First-principles data

Si$_5$C [#119], P = 2.5 GPa; mBEEF; volume per atom 16.0 Å3/atom
AlB2N3 [Imm2], at 2 GPa; DFT-r2SCAN; volume per atom 7.2 Å3/atom
barium disulfide (BaS$_2$) [#140]; rMS-RPBEl; volume per atom 28.8 Å3/atom; vs experiment: BaS2 (C2/c): volume = 29.04 Å³/atom (diffraction)
CdHg2Be2O5 [R3m]; DFT-r2SCAN; volume per atom 12.1 Å3/atom
AgCNS [Pnnm], -1.5% biaxial strain in the (001) plane; DFT-PBEsol; volume per atom 19.5 Å3/atom; vs experiment: unstrained AgCNS (Pnnm): volume = 20.16 Å³/atom (diffraction)
CdBeZn$_2$S$_4$ [#156]; TM (remark: doubtful: the cell isn't fully relaxed); volume per atom 19.3 Å3/atom
LaTaN$_2$Te [#99]; DFT-r2SCAN; volume per atom 20.8 Å3/atom
Al$_2$BP$_3$ [#156]; PET-OMat-S (machine-learned potential); volume per atom 17.8 Å3/atom